Experiment gives unstrained MnNi3 (Pm-3m) a volume of 11.60 Å³/atom (diffraction). r²SCAN+rVV10 predicts that L12 MnNi3 in Pm-3m (+1% uniaxial strain along [001]) has an atomic volume of 11.1 Å³ per atom. HSE06 predicts that Ti4TaHf in C2/m, No. 12 has an atomic volume of 18.1 Å³ per atom. r2SCAN predicts that ordered Cd0.8Hg0.2Se in R3m, No. 160 (at 4 GPa) has an atomic volume of 27.1 Å³ per atom. HSE06 gives AgY2NaSe4 in P2/m, No. 10 (-1% uniaxial strain along [010]) an atomic volume of 24.8 Å³ per atom. MACE-MPA-0 (machine-learned potential) predicts that Zn2Rb2OSeS in Cm, No. 8 has an atomic volume of 24.2 Å³ per atom. TPSS predicts that CsBrI2 in R-3m, No. 166 has an atomic volume of 51.4 Å³ per atom. r2SCAN gives CaNiF6 in R-3 (+4.5% uniaxial strain along [1-100]) an atomic volume of 13.0 Å³ per atom. r2SCAN gives MnCa2O3 in Immm, No. 71 an atomic volume of 12.7 Å³ per atom.